{"compound": "tetragonal Sr2NiWO6", "space_group": "I4/m, #87", "expt.": "band gap = 3.17 eV (powder, diffuse reflectance)", "method": "r2SCAN", "calculated band gap [eV]": 2.73}
{"compound": "orthorhombic CaFeO3", "system": "double counting: following, bands: pbesol, kelvin: 600", "method": "PBEsol+DMFT at 600 K, paramagnetic", "paramagnet's gap by DMFT [eV]": 0.0, "paramagnet's largest lasting local moment along one axis by DMFT [μB]": 3.71, "largest instantaneous local moment along one axis by DMFT [μB]": 3.88}
{"compound": "A15 Mo3Si", "space_group": "Pm-3n", "system": "(310) surface", "method": "r2SCAN", "surface energy [J/m²]": 2.92}
{"compound": "trigonal PdThSe2", "space_group": "P3m1, #156", "method": "HSE06", "calculated least direct gap [eV]": 1.69, "calculated band gap with spin-orbit coupling [eV]": 1.48}